Simulation summary

Q: What does optPBE-vdW give for tetragonal Al₂ZnSiN₄ (space group I4̄2m, no. 121)?
A: The calculated band gap Eg is 3.46 eV.

Task: estimate the PBEsol result for trigonal In₃BN₂P₂ (space group P3m1, no. 156) (-2.4% biaxial strain in the (0001) plane).
Answer: mean density of states in a window of roughly ±0.2 eV centred on EF 0.141 states/eV per atom, strain energy per atom 11.80 meV per atom and average in-plane stress (tensile positive) -4.558 GPa

Task: estimate the r²SCAN result for monoclinic Mo₂Lu₂C₃ (space group C2/m, no. 12) (+1.5% biaxial strain in the (001) plane, other dimensions held).
Answer: average nearest-neighbor distance 2.154 angstrom, minimum distance from Lu to its nearest neighbors 2.360 angstrom and longest center-to-vertex distance in the Lu coordination polyhedron 2.569 angstrom

Q: What does BLYP give for cubic Hg₃SnS₄ (space group P4̄3m, no. 215)?
A: The cell volume per atom is 30.7 Å³/atom.

Q: What does SCAN give for Au3Sn (space group Fm-3m) (remark: doubtful)?
A: The mean Fermi speed is 11.00 10⁵ m/s.

Q: What does r2SCAN+D3(BJ) give for Pd3Sb2S8 (space group P-3m1)?
A: The me* is 0.41 m_0.

Task: estimate the LAK result for rhombohedral In₂B₂Al₃As₇ (space group R3m, no. 160).
Answer: cell volume per atom 22.7 Å³/atom

Q: What does r2SCAN+D3(BJ) give for monoclinic LiH₄PCO₃ (space group P2₁/c, no. 14) (-2.4% uniaxial strain along [010])?
A: The cell volume per atom is 9.5 Å³/atom.
Experimentally, unstrained LiH4PCO3 (P21/c) has a volume of 9.95 Å³/atom (85 K, diffraction).

Q: What does HSE06 give for TiNi2Si6 (space group P-3m1) (-2% biaxial strain in the (0001) plane)?
A: The mean density of states in a window of roughly ±0.2 eV centred on EF is 0.246 states/eV per atom.

Q: What does HSE06 give for rhombohedral Ga₂Au₂Ni₃ (space group R3̄m, no. 166)?
A: The calculated band gap Eg is 0.00 eV.

Task: estimate the r²SCAN result for triclinic Pt₄Cr (space group P1̄, no. 2) (-2.4% biaxial strain in the (100) plane).
Answer: mean density of states in a window of roughly ±0.4 eV centred on EF 1.087 states/eV per atom and maximum local spin moment 3.014 μB

Task: estimate the r²SCAN result for orthorhombic CoFeMn₂ (space group Amm2, no. 38).
Answer: longest center-to-vertex distance in the Co coordination polyhedron 2.508 angstrom

Q: What does HSE06 give for trigonal NiPt₂Cu₃ (space group P3m1, no. 156)?
A: The mean density of states in a window of roughly ±0.2 eV centred on EF is 0.299 states/eV per atom, the spin polarisation of the electronic states near the Fermi level is -6.12 % and the maximum local spin moment is 1.281 μB.

Q: What does PBEsol give for NbRuCoPt (space group Pmmm) (-1.5% biaxial strain in the (001) plane)?
A: The cell volume per atom is 13.5 Å³/atom.

Q: What does HSE06 give for orthorhombic AgNiRhCo (space group Cmm2, no. 35) (on the lattice of RuRhNiAg)?
A: The calculated band gap Eg is 0.00 eV.

Task: estimate the LDA result for cubic Bi₂Cs (space group Fd3̄m, no. 227) (remark: doubtful: it includes the strain energy of another functional's geometry).
Answer: formation energy per atom -0.42 eV atom⁻¹